PET-OMat-S (machine-learned potential) gives L10 FeNi (P4/mmm) (under uniaxial strain of +2.4% in the [001] direction) an atomic volume of 11.3 Å³ per atom. Experimentally, unstrained FeNi (P4/mmm) has a volume of 11.49 Å³/atom (diffraction).

hybrid DFT (HSE06) predicts that Sc5Ag4Zn (P4/mmm) (under uniaxial strain of -4.5% in the [110] direction) has an electronic density of states near the Fermi level (within about 0.2 eV) of 0.558 states/eV per atom and a stress along the uniaxial loading direction (positive for tension) of -4.345 GPa.

DFT (r2SCAN) predicts that Ca2CuO3 (Immm) (at 15 GPa) has a first-shell Ca bond distance (max.) of 2.407 Å and a dilatation ΔV/V of -9.637 %.

DFT (r2SCAN) predicts that Tl2WBr6 (Fm-3m) has an electronic density of states near the Fermi level (within about 0.2 eV) of 1.125 states/eV per atom.

r2SCAN+D3(BJ) gives C14H24Ge2 (C2/m) (remark: doubtful: the cell isn't fully relaxed) a formation enthalpy of -0.09 eV atom⁻¹.

MS0 gives HfO3 (Cmcm) (-1% biaxial strain in the (010) plane) a median optical excitation energy of 10.12 eV.

DFT (r2SCAN) predicts that Ga2SSe2 (Immm) has an electronic density of states near the Fermi level (within about 0.2 eV) of 0.264 states/eV per atom.

DFT-LDA gives Zn2SnAs3 (Cm) (Imm2-ordered) (remark: doubtful: it includes the strain energy of another functional's geometry) a relative energy vs. Cc ordering of 0.812 meV per atom.

MS1 predicts that Ti3Co2Cu3 (P-62m) (remark: doubtful: it includes the strain energy of another functional's geometry) has a formation enthalpy of -0.24 eV atom⁻¹.

SCAN+rVV10 predicts that BaMgSbH (P4/nmm) has a hole conductivity effective mass (directional harmonic mean) of 0.401 m_e.

mBJ gives LiTePSe (R3m) a hole conductivity effective mass (directional harmonic mean) of 0.080 m_e.

MS2 gives LiCrSe2 (R-3m) a net magnetization of 0.75 Bohr magnetons per atom.

PET-MAD-S 1.6+D3(BJ) (machine-learned potential) gives Ag2SnCl6 (R-3) a lowest zone-centre optic mode frequency (negative when imaginary) of 32.15 cm^-1.

LAK predicts that SrLa2Ag3Au3 (P-62m) has an electronic density of states near the Fermi level (within about 0.2 eV) of 0.656 states/eV per atom.

SevenNet-l3i5 (machine-learned potential) gives LaPdZn (Pnma) (under uniaxial strain of +1% in the [001] direction) (remark: doubtful: it relaxed to a cell whose proportions differ from the given one's by over 8%) an atomic volume of 22.0 Å³ per atom.

DFT (PBEsol) predicts that CsHgSbCl6 (P312) (remark: without LO-TO splitting) has an ω_max(Γ) of 245 cm^-1.

hybrid DFT (HSE06) gives Ga2As2Se3Te3 (P2/m) (under uniaxial strain of -0.5% in the [010] direction) a computed band gap of 0.00 eV.

PBE0 gives GaAl4N2P3 (I-4m2) (+1% uniaxial strain along [001]) a computed band gap of 1.21 eV.

DFT (r2SCAN) gives B2 NiMn ((001) in-plane biaxial strain of +1%, no out-of-plane cell relaxation) an average in-plane stress (tensile positive) of 3.312 GPa.

DFT (r2SCAN) predicts that CsSnI2Br (Pmmm) (relaxed from P21/m) has a total energy with respect to the Pmmm structure of 0.030 meV per atom.

hybrid DFT (HSE06) gives NaScTe2 (R-3m) a formation enthalpy of -1.40 eV atom⁻¹.

PET-OMat-S (machine-learned potential) gives MnCo2Ge (Fm-3m) (biaxially strained by +0.8% in the (001) plane) an E_strain of 1.067 meV per atom and an average in-plane stress (tensile positive) of 1.877 GPa.

HSE06+D3(BJ) predicts that C34H24Te2 (C2/c) has an atomic volume of 10.2 Å³ per atom.

r2SCAN+SOC gives SnTe2 (Pa-3) (remark: doubtful) an electronic density of states near the Fermi level (within about 0.4 eV) of 0.478 states/eV per atom.

hybrid DFT (HSE06) predicts that IrCo6Ag5 (Cmmm) has an electronic density of states near the Fermi level (within about 0.4 eV) of 0.290 states/eV per atom, a spin polarization ratio near the Fermi energy of -30.93 % and a maximum site-projected spin moment of 2.151 μB.

hybrid DFT (HSE06) predicts that RbCuAlF6 (P312) has a net magnetization of 0.11 Bohr magnetons per atom.

PET-OMat-S (machine-learned potential) gives Co3Zn2Si (P-3m1) an atomic volume of 11.4 Å³ per atom.

hybrid DFT (HSE06) predicts that KNbO3 (Pm-3m) (at 16 GPa) has a computed band gap of 3.04 eV.

hybrid DFT (HSE06) predicts that Nb6CuAsP (P-6) has a computed band gap of 0.00 eV.

DFT (r2SCAN) gives BaSrCo4O8 (P-3) (-3% uniaxial strain along [0001]) a maximum site-projected spin moment of 2.561 μB.

DFT (PBEsol) gives CrFe5Cu2 (I4/mmm) (remark: doubtful) a bulk modulus K of 202 GPa.

DFT (PBEsol) predicts that PuTl3 (Pm-3m) has an electronic density of states near the Fermi level (within about 0.4 eV) of 1.774 states/eV per atom and a maximum site-projected spin moment of 5.366 μB.